Computed values

SiSn in Pm-3m / r²SCAN / density of states within about 0.2 eV of the Fermi level 0.524 states/eV per atom / mean Fermi velocity 14.44 10⁵ m/s
V$_2$NbN$_3$ (vanadium niobium nitride) in P$\bar{6}$, (0001) in-plane biaxial strain of +0.75% / rSCAN / density of states within about 0.2 eV of the Fermi level 0.260 states/eV per atom / energy relative to the unstrained cell 2.145 meV/atom / mean in-plane stress, positive in tension 5.092 GPa
ScTi$_3$N$_4$ (scandium titanium nitride) in Pm$\bar{3}$m, (001) in-plane biaxial strain of +2% / GGA-PBEsol / density of states within about 0.2 eV of the Fermi level 0.400 states/eV per atom
rock-salt InP in Fm-3m / MS2 / density of states within about 0.2 eV of the Fermi level 0.496 states/eV per atom / mean Fermi velocity 7.010 10⁵ m/s / energy relative to the wurtzite structure 231.3 meV/atom
Ti$_4$CN$_3$ in Pm$\bar{3}$m, uniaxial strain ∥ [110]: -1% / GGA-PBEsol / density of states within about 0.2 eV of the Fermi level 0.358 states/eV per atom / energy relative to the unstrained cell 1.460 meV/atom / uniaxial stress, positive in tension -4.919 GPa
SrNbO3 in P4/mbm, +0.8% uniaxial strain along [001] / LDA / density of states within about 0.2 eV of the Fermi level 0.248 states/eV per atom / energy relative to the unstrained cell 0.740 meV/atom / uniaxial stress, positive in tension 2.291 GPa
CoPSe$_3$ in R$\bar{3}$, external pressure of 4 GPa / r2SCAN+rVV10 / density of states within about 0.2 eV of the Fermi level 0.375 states/eV per atom
ordered Ga$_{0.5}$Al$_{0.5}$ in R$\bar{3}$m, +4.5% shear deformation between [1$\bar{1}$00] and [0001] / GGA-PBEsol / density of states within about 0.2 eV of the Fermi level 0.412 states/eV per atom / mean Fermi velocity 14.12 10⁵ m/s / energy relative to the unstrained cell 0.234 meV/atom / shear stress 0.169 GPa
face-centered cubic palladium, external pressure of 5 GPa / r²SCAN / density of states within about 0.2 eV of the Fermi level 2.016 states/eV per atom / mean Fermi velocity 3.013 10⁵ m/s / Drude plasma energy (mean over directions) 7.482 eV / resistivity times mean free path, ρλ (mean over directions) 4.348 10⁻¹⁶ Ω m²; vs expt.: Pd (Fm-3m) at ambient pressure: plasma energy = 5.46 eV (Drude fit by eye to infrared optical constants)
CuGaO2 in Cmc21, at 10 GPa / GGA-PBEsol (remark: doubtful) / density of states within about 0.2 eV of the Fermi level 0.076 states/eV per atom
Cd$_2$AsF in R$\bar{3}$m, external pressure of 10 GPa / r²SCAN / density of states within about 0.2 eV of the Fermi level 0.019 states/eV per atom
intermetallic FeCo$_3$ in Cmmm, (001) in-plane biaxial strain of +1.2% / GGA-PBEsol / density of states within about 0.2 eV of the Fermi level 1.004 states/eV per atom / mean Fermi velocity 3.077 10⁵ m/s / spin polarisation near the Fermi level -66.99 % / largest spin moment on one atom 2.511 μB / energy relative to the unstrained cell 4.263 meV/atom / mean in-plane stress, positive in tension 5.117 GPa
PtAg in Pm-3m / GGA-PBE (remark: doubtful) / density of states within about 0.2 eV of the Fermi level 0.843 states/eV per atom
VMoSe3Te in P3m1, on the lattice of WMoSe3Te / rev-vdW-DF2 (remark: doubtful) / density of states within about 0.2 eV of the Fermi level 0.261 states/eV per atom / spin polarisation near the Fermi level -25.04 %
CdI2-type platinum diselenide, (0001) plane strained biaxially by +2%, remaining dimensions unchanged / LDA / density of states within about 0.2 eV of the Fermi level 0.269 states/eV per atom
ordered InAl$_{0.5}$Ga$_{0.5}$NAs in Fmm2 / r²SCAN / density of states within about 0.2 eV of the Fermi level 0.219 states/eV per atom
ordered Na$_{0.5}$Li$_{0.5}$Sn$_2$As$_2$ in P2/m / SCAN / density of states within about 0.2 eV of the Fermi level 0.276 states/eV per atom
ordered InSb$_{0.75}$As$_{0.25}$ in P3m1 / r2SCAN+rVV10 / density of states within about 0.2 eV of the Fermi level 0.023 states/eV per atom
intermetallic PtCu$_3$ in R$\bar{3}$m / WC / density of states within about 0.2 eV of the Fermi level 0.339 states/eV per atom / mean Fermi velocity 8.535 10⁵ m/s
FeNiB2 in I-4m2, +1.2% biaxial strain in the (100) plane / vdW-DF-C09 / density of states within about 0.2 eV of the Fermi level 0.635 states/eV per atom / spin polarisation near the Fermi level -38.10 % / largest spin moment on one atom 1.207 μB
CsCl-type YRh, external pressure of 2 GPa / GGA-PBE (remark: doubtful) / density of states within about 0.2 eV of the Fermi level 0.536 states/eV per atom / mean Fermi velocity 4.874 10⁵ m/s
fluorite-type CoSi2 in Fm-3m / GGA-PBEsol / density of states within about 0.2 eV of the Fermi level 0.337 states/eV per atom / mean Fermi velocity 7.629 10⁵ m/s / shear modulus (Hill average) 73.33 GPa / Young's modulus (Hill average) 195.5 GPa / elastic constant C11 262.8 GPa / elastic constant C12 160.9 GPa; vs expt.: Young's modulus = 160 GPa, C11 = 225 GPa (single crystal, 298 K, ultrasonic), C12 = 138 GPa (single crystal, 298 K, ultrasonic)
PtNi$_3$GeSi$_3$ in Pm, (001) in-plane biaxial strain of +1.6% / r²SCAN / density of states within about 0.2 eV of the Fermi level 0.283 states/eV per atom
RuNiSi$_4$ (ruthenium nickel silicide) in R$\bar{3}$m / GGA-PBE / density of states within about 0.2 eV of the Fermi level 0.353 states/eV per atom
AgTe$_3$ (silver telluride) in Im$\bar{3}$m, uniaxial strain ∥ [111]: +1.5% / LDA (remark: doubtful) / density of states within about 0.2 eV of the Fermi level 0.383 states/eV per atom / mean Fermi velocity 8.463 10⁵ m/s
ordered Ga$_{0.5}$Al$_{0.5}$P$_{0.5}$Sb$_{0.5}$ in R3m / revTPSS / density of states within about 0.2 eV of the Fermi level 0.029 states/eV per atom
VCo2Ge in Fm-3m, at 8 GPa / GGA-PBEsol / density of states within about 0.2 eV of the Fermi level 1.248 states/eV per atom / mean Fermi velocity 1.663 10⁵ m/s / spin polarisation near the Fermi level 10.68 % / largest spin moment on one atom 0.921 μB
ordered Cd$_{0.1}$Zn$_{0.9}$ in Amm2 / GGA-PBEsol / density of states within about 0.2 eV of the Fermi level 0.244 states/eV per atom
PdNiSi$_2$ (palladium nickel silicide) in Pmn2$_1$ / LDA / density of states within about 0.2 eV of the Fermi level 0.266 states/eV per atom
ScCu2 in I4/mmm / revTPSS / density of states within about 0.2 eV of the Fermi level 0.382 states/eV per atom / mean Fermi velocity 5.070 10⁵ m/s
TiNbSi$_2$ (titanium niobium silicide) in Pmmm / GGA-PBEsol / density of states within about 0.2 eV of the Fermi level 0.583 states/eV per atom / mean Fermi velocity 4.645 10⁵ m/s
CeMo$_2$CSi$_2$ in P4/mmm / GGA-PBEsol (remark: doubtful) / density of states within about 0.2 eV of the Fermi level 0.786 states/eV per atom